Calculated properties

Formula; Symmetry; System; Theory; Remark; Result; experimental value
GeSiTiW; Pmm2; -; PET-OMAD-S (machine-learned potential); -; incompressibility 172 GPa; -
Co₂Si₃TaZr₂; Cmc2₁; -0.8% isotropic strain within the (001) plane; DFT-PBEsol; -; average volume per atom 14.4 A^3/atom; -
KGeI₃ (potassium germanium iodide); Pm3̄m; -; WC; -; harmonic mean of the directional hole effective masses 0.037 mₑ; -
CoMgNbO₄; P4₁22; -; PBE+U; -; "lattice constant a 6.130 Å; unit cell dimension c 8.669 Å"; -
Ag₃Au₂PdSn₂; Pm; +1% isotropic strain within the (010) plane; DFT (LDA); -; computed energy gap 0.00 eV; -
HfO₈Ti₃; P2/m; -0.5% isotropic strain within the (001) plane; DFT-PBEsol; -; "maximum distance from Hf to its first-shell neighbors 2.084 Å; (001) out-of-plane strain 0.637 %"; -
Mg4HfSnO8; P2/m; -; DFT-PBEsol; -; average electron effective mass 0.39 mₑ; -
SeTe₃W₂; P3̄m1; P = 2 GPa; PBE+D3(BJ); -; computed lowest direct band-gap energy E_dir 0.770 eV; -
CuScSSe; Pmm2; -; PET-MAD-S 1.6 (machine-learned potential); -; "Hill-averaged shear modulus GH 12.80 GPa; Hill Young's modulus EH 36.15 GPa; VRH Poisson's ratio 0.412; polycrystalline longitudinal sound velocity 4.588 km s⁻¹; transverse acoustic velocity vT in polycrystalline form 1.775 km s⁻¹; θD^el 212.5 K"; -
InGa2AlSb4; P1; P1 order with 80% unlike pairs; PBE+D3(BJ); doubtful: it includes the strain energy of another functional's geometry; energy per atom referenced to the Cm atomic arrangement -1.183 meV/atom; -
C₃Ge₄Si₇; R3m; -; PET-OMat-S (machine-learned potential); without LO-TO splitting; maximum zone-center phonon frequency (no LO-TO splitting) 785 cm^-1; -
Na2Se; P63/mmc; at 0.5 GPa; DFT-PBE; -; "lattice constant a 4.858 Å; unit cell dimension c 6.736 Å; mass density 3.014 g cm⁻³; mean nearest-neighbour (NN) spacing 2.960 Å; average first-shell bond length around the Na site 3.200 Å"; Na2Se (Fm-3m) at ambient pressure: density 2.62 g/cm³ (298 K)
AlInSb₂; P4̄m2; under uniaxial strain of -1% in the [100] direction; mBJ; -; harmonic mean of the directional hole effective masses 0.164 mₑ; -
CrFePt2; P4/mmm; -; DFT-PBEsol; -; "mass density 15.36 g cm⁻³; mean nearest-neighbour (NN) spacing 2.662 Å; lattice constant a 3.799 Å; unit cell dimension c 3.730 Å; mean Cr-site bond distance (CN = 12) 2.670 Å"; -
Nb2WMoS8; Pmm2; -2% biaxial strain in the (010) plane; PBE+D3(BJ); -; average volume per atom 17.4 A^3/atom; -
InNi₂O₆Sb; R3; -2% isotropic strain within the (0001) plane; MACE-MPA-0 (machine-learned potential); -; "elastic strain energy 9.426 meV/atom; direction-averaged in-plane stress σip (positive for tension) -6.658 GPa"; -
AlBiO₆ScTi; R3; -; DFT (LDA); -; total magnetic moment per atom 0.00 Bohr magnetons per atom; -
O₄SiSn; P2₁; under +0.75% shear between [001] and [010]; DFT-PBEsol; -; computed energy gap 3.14 eV; -
Ga4AlP2As3; R3m; +1% biaxial strain in the (0001) plane; PET-OMAD-S (machine-learned potential); -; "elastic strain energy 2.101 meV/atom; direction-averaged in-plane stress σip (positive for tension) 1.528 GPa"; -
AlNbO4; Cmmm; +1% biaxial strain in the (001) plane; DFT-PBE; -; "lowest q = 0 optical phonon frequency ν_opt (minus sign if imaginary) -89.55 cm^-1; average high-frequency dielectric constant 5.176; isotropically averaged refractive index n(λ → ∞) 2.275"; -
MnBr₂ (manganese bromide); C2/m; -; rVV10; -; average volume per atom 26.8 A^3/atom; -
Ag (elemental silver); Fm3̄m; -; WC; -; average volume per atom 16.8 A^3/atom; volume 16.87 Å³/atom (diffraction)
CdO₆Si₂Zn; R3; -; DFT-PBEsol; doubtful; unit cell dimension c 14.50 Å; -
tetragonal BTO; -; (100)-plane biaxial strain: +2.4%, cell clamped out of plane; r2SCAN+D3(BJ); -; "elastic strain energy 13.07 meV/atom; direction-averaged in-plane stress σip (positive for tension) 6.328 GPa"; -
Li₇O₆Ta; R3; under uniaxial strain of -0.75% in the [11̄00] direction; DFT-PBE; doubtful; average electron effective mass 2.42 mₑ; -
Ti3IrSi4; Pm; -1% uniaxial strain along [001]; DFT-PBEsol; -; average volume per atom 14.1 A^3/atom; -
AlGaN₂; I4₁/amd; -; DFT (LDA); doubtful: it includes the strain energy of another functional's geometry; ΔE relative to P2/m 2.99 meV/atom; -
Au2ScGaS4; P-3m1; -; r2SCAN+D3(BJ); -; average electron effective mass 0.37 mₑ; -
wurtzite aluminum antimonide; P6₃mc; -; DFT-PBEsol; doubtful; "average high-frequency dielectric constant 11.70; isotropically averaged refractive index n(λ → ∞) 3.421"; "AlSb (F-43m): refractive index 3.4 (approximate); AlSb (cubic, F-43m): electronic permittivity 10.24"
BaHfO₂S; P4/mmm; -; DFT-PBE; doubtful: it includes the strain energy of another functional's geometry; formation enthalpy -2.72 eV/atom; -
Al4Se3S; P3m1; -; PBEsol+D3; -; computed energy gap 1.08 eV; -
Cd₂Ge₂I₃N₃; R3; -; rVV10; -; electronic density of states near the Fermi level (within about 0.2 eV) 0.220 states/eV per atom; -